Computed values

Experiment gives unstrained SiC (P63mc) a volume of 10.34 Å³/atom (diffraction). CHGNet 0.3.0 (machine-learned potential) predicts that 2H-SiC in P63mc, No. 186 ((10-10)-plane biaxial strain: -1.5%) has a volume of 10.4 Å³ per atom.
DFT (PBEsol) predicts that cubic ordered In0.75Ga0.25P in P-43m, No. 215 has a lowest optical phonon at the zone centre (negative if imaginary) of 62.34 cm⁻¹ and a birefringence (extraordinary less ordinary index) of 0.000.
MACE-MPA-0 (machine-learned potential) predicts that trigonal ordered Zn0.5Cd0.5Se in P3m1, No. 156 ((0001)-plane biaxial strain: +1.2%) has an energy relative to the unstrained cell of 2.097 meV/atom and a mean in-plane stress, positive in tension of 1.029 GPa.
r2SCAN+rVV10 gives tetragonal SrHf3O6 in P4/mmm, No. 123 an energy of formation of -2.92 eV per atom.
DFT (r2SCAN) predicts that trigonal Ga3AlIn2N6 in P31m, No. 157 (+1.5% strain applied along the [1-100] axis) has a volume of 12.6 Å³ per atom.
Measurements on unstrained RhFe (Pm-3m) find an ordered moment of 3.3 μB (for Fe, in the antiferromagnetic phase, by neutron diffraction). DFT (PBEsol) gives cubic RhFe in Pm-3m, No. 221 (with the lattice vectors of CoFe) a density of states within about 0.2 eV of the Fermi level of 1.500 states/eV per atom, a mean Fermi velocity of 3.551 10⁵ m/s, a spin polarisation near the Fermi level of -27.82 %, a largest spin moment on one atom of 2.416 μB, a Drude plasma energy (mean over directions) of 8.440 eV and a resistivity times mean free path, ρλ (mean over directions) of 3.505 10⁻¹⁶ Ω m².
As measured, PbS0.5Se0.5 (alloy, Fm-3m) has a band gap of 0.33 eV (300 K). PBEsol0 gives triclinic ordered PbS0.5Se0.5 in P-1, No. 2 (ordered variant in C2/m) a calculated band gap of 1.22 eV.
DFT (PBEsol) predicts that rhombohedral Mn2CoAgSb2 in R3m, No. 160 has a density of states within about 0.2 eV of the Fermi level of 0.337 states/eV per atom, a spin polarisation near the Fermi level of 70.36 % and a largest spin moment on one atom of 3.808 μB.
DFT (PBE) gives cubic Rb2S in Fm-3m, No. 225 (with the lattice vectors of K2S) a shear modulus (Hill average) of 7.87 GPa, a Young's modulus (Hill average) of 21.63 GPa, an elastic constant C11 of 41.88 GPa, an elastic constant C12 of 22.03 GPa and an elastic constant C44 of 6.73 GPa.
DFT (PBE) gives orthorhombic CuHgSBr in Pmma, No. 51 ((100)-plane biaxial strain: +1%) (remark: doubtful) a hole mass (harmonic mean over directions) of 1.076 m_e.
LAK gives a 2D form of SrBi2O4 (in-plane εxx = εyy = +1.5%) an electron affinity of 1.83 eV.
HSE06@PBE predicts that monoclinic ordered Hf0.5Zr0.5Cl4 in P2, No. 3 ((001)-plane biaxial strain: +1.5%) has a calculated smallest direct gap of 5.275 eV.
DFT (r2SCAN) gives hexagonal ScIn2AlO6 in P-6m2, No. 187 a calculated smallest direct gap of 3.123 eV.
vdW-DF-C09 predicts that trigonal Sn2Pt3Se10 in P-3m1, No. 164 has a calculated band gap of 0.00 eV.
MACE-MPA-0 (machine-learned potential) gives trigonal Al3NP2 in P3m1, No. 156 an energy of formation of -0.65 eV per atom.
DFT (r2SCAN) gives rhombohedral ZrV4N5 in R-3m, No. 166 (with the lattice vectors of ZrTi4N5) a density of states within about 0.2 eV of the Fermi level of 0.759 states/eV per atom.
HSE06@PBE predicts that orthorhombic ordered Sn0.25Ge0.25Si0.5O2 in Cmm2, No. 35 ((001)-plane biaxial strain: -3%) has a calculated smallest direct gap of 4.850 eV.
DFT (r2SCAN) predicts that orthorhombic AlBNSb in Pmm2, No. 25 (remark: doubtful: it includes the strain energy of another functional's geometry) has an energy of formation of -0.03 eV per atom.
mBJ predicts that tetragonal ZnF2 has a mean electron mass of 0.56 electron masses.
DFT (PBE) predicts that Ba2SrSn3O9 in P-3m1 has a mean electron mass of 0.14 electron masses.
DFT (PBE) predicts that HfSi2C3 in Imm2 has a volume of 12.2 Å³ per atom.
DFT (PBEsol) gives orthorhombic Mg3SeTe2 in Imm2, No. 44 (remark: without LO-TO splitting) a top optical phonon of 281 cm⁻¹.
DFT (PBE) gives AuInTe2 in P3m1 a density of states within about 0.2 eV of the Fermi level of 0.236 states/eV per atom.
CHGNet 0.3.0 (machine-learned potential) predicts that monoclinic ordered Ge0.25Si0.75O2 in P2/m, No. 10 ((010)-plane biaxial strain: -1%) has a volume of 8.3 Å³ per atom.
When CoPt (P4/mmm) is measured, the ordered moment is 1.7 μB (for Co, on a powder). DFT (PBE) gives L11 CoPt a density of states within about 0.2 eV of the Fermi level of 1.000 states/eV per atom, a mean Fermi velocity of 4.066 10⁵ m/s, a spin polarisation near the Fermi level of -64.18 % and a largest spin moment on one atom of 1.884 μB.
DFT-LDA gives orthorhombic ordered PbZr0.5Ti0.5O3 in Pmm2, No. 25 (shear strain of +1.12% between the [100] and [001] directions) a calculated smallest direct gap of 2.315 eV.
PET-OMat-S (machine-learned potential) predicts that NaCl-type ZrB in Fm-3m (on the lattice of ZrC) has a longitudinal speed of sound in a polycrystal of 7.157 km/s, a transverse speed of sound in a polycrystal of 3.401 km/s and an elastic Debye temperature of 483.8 K.
Experimentally, ZrGeO4 (I41/a) has a highest zone-centre phonon of 802 cm⁻¹ (powder, Raman spectroscopy). SevenNet-l3i5 (machine-learned potential) predicts that ZrGeO4 in P-421m (remark: without LO-TO splitting) has a top optical phonon of 776 cm⁻¹.
rev-vdW-DF2 gives trigonal ScGe2SbTe5 in P3m1, No. 156 ((0001)-plane biaxial strain: -1.5%) a strain normal to the (0001) plane of 1.236 %.
PET-OMat-S (machine-learned potential) predicts that trigonal TiSiC2 in P3m1, No. 156 ((0001)-plane biaxial strain: +3%) has a volume of 12.3 Å³ per atom.
DFT (PBEsol) gives tetragonal ordered Ba0.5Sr0.5TiO3 in P4mm, No. 99 (-0.8% strain applied along the [110] axis) a mean transverse strain of 0.261 %.
DFT (PBE) predicts that Ti2N in P-3m1 has a calculated band gap of 0.00 eV.